First-principles data

monoclinic Zn16Ti7SnO32 (No. 5) / r2SCANh / calculated band gap Eg: 3.83 eV
orthorhombic Ba2YGaTe5 (No. 36) / r2SCAN+rVV10 / calculated density: 5.58 g/cc / E_compound − E_competing phases: 0 meV/atom / E_coh: 4.26 eV per atom
monoclinic GdMo5O8 (No. 14) / r2SCAN+U / compression modulus: 114 GPa
orthorhombic Sc2PtSi3 (No. 69) / r2SCAN / mean atomic volume: 17.4 Å^3/atom
trigonal Cs2KBi2Br9 (No. 164) / HSE06 / calculated Eg^dir: 3.16 eV
orthorhombic BaSnS3 (No. 62) / r2SCAN+rVV10, without spin-orbit coupling, averaged at 300 K, over all directions / average effective mass of holes: 1.16 m_e
orthorhombic CaTaO2N (No. 26), face: (1 0 0) / a search for surface states (r2SCAN) (remark: may differ on a face or cut of like energy) / calculated total in-gap energy width of surface states: 0.93 eV / calculated intrusion of filled surface bands into the bulk gap: 0.93 eV / calculated in-gap extent of unoccupied surface states below the bulk CBM: 0.00 eV
Ag2GeSeS2 (Cc) / r2SCAN+rVV10 / calculated density: 5.22 g/cc / E_compound − E_competing phases: 24 meV/atom / E_coh: 3.46 eV per atom
Mg4FeO5 (C2/m) / r2SCAN+U / calculated density: 4.07 g/cc / E_compound − E_competing phases: 9 meV/atom
orthorhombic Sr2La2O5 (No. 64) / PBEsol / compression modulus: 111 GPa
rhombohedral Pd3Se2 (No. 155), (10-11) facet / r2SCAN / surface energy γ: 0.59 J m-2
hexagonal Mg2IrAl3 (No. 194) / r2SCAN / γ (most stable face and termination): 0.77 J m-2 / work function ϕ of the energetically favoured termination of the easiest-to-form crystal face: 3.88 eV
monoclinic ZrSn2F8 (No. 12) / HSE06 / calculated band gap Eg: 4.88 eV
tetragonal BaPd5As2 (No. 139) / r2SCAN / calculated density: 9.09 g/cc / E_compound − E_competing phases: 311 meV/atom / E_coh: 3.87 eV per atom / N(EF): 0.53 per eV per atom
orthorhombic GdMg2Ru (No. 63) / r2SCAN / mean atomic volume: 21.5 Å^3/atom
1T'-MoTe2 / r2SCAN+rVV10 / mean atomic volume: 26.1 Å^3/atom [experimental value: MoTe2 (P63/mmc): volume 24.96 Å³/atom (diffraction)]
triclinic La2MgCrO6 (No. 2) / r2SCAN / enthalpy of formation: -3.19 eV per atom
triclinic InGa3Al8P12 (No. 1) / B3LYP / calculated band gap Eg: 2.98 eV
double perovskite La2MgIrO6 / r2SCAN (remark: the magnetic order is undecided) / site magnetic moment (max.): 0.47 μ_B / magnetization: 0.09 T / energy gain of the FM state over the most stable alternative spin configuration: 2 meV per magnetic atom [experimental value: ordered moment 0.6 μB (for Ir, new refinement of earlier neutron powder data)]
kesterite-type Cu2MgSnSe4 / DD-RSH-CAM with spin-orbit coupling / calculated band gap Eg: 1.27 eV
Be35IrO36 (P3m1) / r2SCAN / enthalpy of formation: -2.82 eV per atom
orthorhombic IrSi / PBEsol / mean atomic volume: 14.0 Å^3/atom [experimental value: volume 13.99 Å³/atom (diffraction)]
Ta3Te2 (P-4m2) / r2SCAN+D4 / mean atomic volume: 24.3 Å^3/atom
NaBaSn (Imm2) / r2SCAN / compression modulus: 24 GPa